Calculated properties

PBEsol predicts that the (100) surface plane of t-HfO2 (7.1 Å thick film) has a specific surface energy of 1.18 J m⁻². PBEsol predicts that a neutral vacant nitrogen site in AlN (Al-rich environment, 36 atoms per supercell) has a formation energy E_f of 3.10 eV. In the lab, bulk InSb (zincblende, F-43m) shows a band gap of 0.17 eV (300 K). PBEsol gives the (110) surface plane of InSb (18.4 Å thick film) a calculated energy band gap of 0.35 eV. Experimentally, bulk Ti2O3 (corundum, R-3c) has a band gap of 0.2 eV (optical conductivity). LDA predicts that the (0001) surface plane of corundum-type Ti2O3 in R-3c (4.7 Å thick film) has a calculated energy band gap of 0.00 eV. PBE gives MnAsO4 in Cmcm a formation energy per atom of -1.36 eV per atom. PBEsol gives In substituting for Ge (4-fold site) in a sheet of Ge2PbC3 (under +1.2% of biaxial strain in its plane, 25% In) a thickness between the outermost atoms of 8.143 Å, a ⟨dNN⟩ (dopant site, 4-fold coordination) of 2.124 Å and an areal strain based on area per atom of 0.000 %. PBEsol gives phosphorus replacing sulfur (site 2 of 4) in Zn5S4Te in Cm (1 out of 12) (remark: doubtful) a total spin magnetic moment of the cell of 0.219 Bohr magnetons and a largest on-site spin moment of 0.040 Bohr magnetons. r²SCAN gives the (11-20) surface plane of MgCdTe2 in P3m1 (4.6 Å thick film) an ionization potential of 6.07 eV.